## ordered Ga0.25Al0.75P0.25As0.75 (space group Amm2), -3% equibiaxial strain in (001)
HSE results
theoretical Eg^dir: 2.072 eV

## 2H-WTe2
r2SCAN+rVV10 results
frequency of the lowest Γ-point optical mode (negative values denote imaginary frequencies): 21.68 cm⁻¹

## LaHfCu2 (space group P4/mmm), lattice parameters set to LaHfRh2 values
LDA results
mean density of states in a window of roughly ±0.2 eV centred on EF: 1.071 states/eV per atom
Fermi velocity averaged over the Fermi surface: 3.598 10⁵ m/s

## La2YO3 (space group P-3m1), -2.4% equibiaxial strain in (0001)
MACE-MPA-0 (machine-learned potential) results
V/N: 15.5 Å^3/atom

## Ba2InO3F (space group P4/nmm), -1% equibiaxial strain in (001)
GGA-PBEsol results
remark: without LO-TO splitting
top zone-centre optical mode: 606 cm⁻¹

## GeSi2 (space group P3m1)
r²SCAN results
formation energy from the elements: 0.01 eV per atom

## LiTl2GaF6 (space group P-3m1)
r²SCAN results
average high-frequency dielectric constant: 2.796
long-wavelength index of refraction (isotropic average): 1.672
Δn (ne − no): -0.043

## KNa2Au3SbP (space group R3m)
HSE results
formation energy from the elements: -0.46 eV per atom

## Pb3SiO6 (space group R-3)
MACE-MPA-0 (machine-learned potential) results
remark: without LO-TO splitting
top zone-centre optical mode: 630 cm⁻¹

## SrMg4 (space group Fmmm)
BEEF-vdW results
V/N: 30.1 Å^3/atom
experiment: SrMg4 (P63/mmc): volume = 30.15 Å³/atom (diffraction)

## AgIr7 (space group P4/mmm), -1.5% equibiaxial strain in (110)
PET-OMat-S (machine-learned potential) results
V/N: 14.6 Å^3/atom

## SrCuBr4 (space group I4/mcm)
LDA results
remark: doubtful: it includes the strain energy of another functional's geometry
formation energy from the elements: -1.42 eV per atom